Calculated properties

According to PBE, orthorhombic TlInAsBr [Fmmm, No. 69] (+2% biaxial strain in the (100) plane) has a density of states at the Fermi energy of 0.160 states/eV per atom and a mean in-plane stress (negative in compression) of 0.579 GPa.
According to PBEsol, tetragonal InLiO [P4/mmm, No. 123] (+1.5% biaxial strain in the (001) plane, other dimensions held) has an average nearest-neighbor distance of 2.170 angstrom, a shortest center-to-vertex distance in the Li coordination polyhedron of 2.140 angstrom and a distance from Li to its farthest first-shell neighbor of 2.140 angstrom.
According to r2SCAN+rVV10, cubic CsKAgScCl₆ [F4̄3m, No. 216] (remark: doubtful) has a conduction-band effective mass of 2.92 m0.
According to PET-OMAD-S (machine-learned potential), rhombohedral Sn₅Si₉ [R3m, No. 160] has a bulk modulus B of 62 GPa.
According to SevenNet-0 (machine-learned potential), orthorhombic TiNiGeSi [Pmn2₁, No. 31] has a V/N of 14.2 A^3/atom.
According to PW91, wurtzite GaP [P6₃mc, No. 186] (+1.6% uniaxial strain along [11-20]) has a harmonic mean of the directional hole effective masses of 0.258 m0. Experiment gives unstrained GaP (F-43m) a hole mass of 0.5 m_e (298 K).
At the PBEsol level, LiIrIn2 [Fm-3m] shows a V/N of 16.7 A^3/atom. Measurements on LiIrIn2 (Fm-3m) find a volume of 16.88 Å³/atom (diffraction).
According to PBEsol, SnGeSi6 [P-42m] (at 6 GPa) has a unit cell dimension a of 5.477 angstrom, a c-axis length of 5.481 angstrom, a density of 3.635 g/cm^3 and an average nearest-neighbor distance of 2.350 angstrom.